LuTaC2 [R-3m] by r²SCAN → average volume per atom 12.4 A^3/atom
β-tripotassium hexafluoroaluminate [#87] by r²SCAN → average volume per atom 15.1 A^3/atom
defect chalcopyrite ZnGa2Se4 [I-4] by r²SCAN → average volume per atom 24.2 A^3/atom
NdTb3Zn2 [#123] by r²SCAN → average volume per atom 26.3 A^3/atom
ScAsTe [#62] by vdW-DF-cx → average volume per atom 21.8 A^3/atom
CdV2O4 [Fd-3m] by r²SCAN → average volume per atom 11.7 A^3/atom; vs observed: volume = 11.74 Å³/atom (diffraction)
α-Sr2CrO4 by r²SCAN+U → average volume per atom 13.1 A^3/atom; vs observed: Sr2CrO4 (Pna21): volume = 14.80 Å³/atom (diffraction)
ZrNiSb [#62] by r²SCAN → average volume per atom 17.8 A^3/atom
NaSrAs3O9 [P-1] by r²SCAN+rVV10 → average volume per atom 14.4 A^3/atom
BaNb2O6 (barium metaniobate) [#162], nonmagnetic calculation by r²SCAN → average volume per atom 15.6 A^3/atom; vs observed: BaNb2O6 (P21/c): volume = 13.86 Å³/atom (diffraction)
Al2VO5 [#63] by r²SCAN+rVV10 → average volume per atom 10.0 A^3/atom
tetragonal barium dioxide [#139] by r²SCAN → average volume per atom 16.6 A^3/atom; vs observed: volume = 16.33 Å³/atom (diffraction)